Simulation summary

Measurements on unstrained Sb (R-3m) find a volume of 29.99 Å³/atom (78 K, diffraction). rhombohedral Sb (space group R-3m) (uniaxial strain ε = -1.2% along [0001]) was studied in PET-OMat-S (machine-learned potential), where its V/N equals 31.8 Å3/atom.
Within rVV10, SbNiS3 (space group C2/m) is found to have a V/N of 20.2 Å3/atom.
Within SevenNet-l3i5 (machine-learned potential), Ta3Mo3C2N (space group P3) is found to have a V/N of 13.2 Å3/atom.
MgZrO3 (space group Pm-3m) was studied in PET-OMat-S (machine-learned potential), where its V/N equals 13.8 Å3/atom.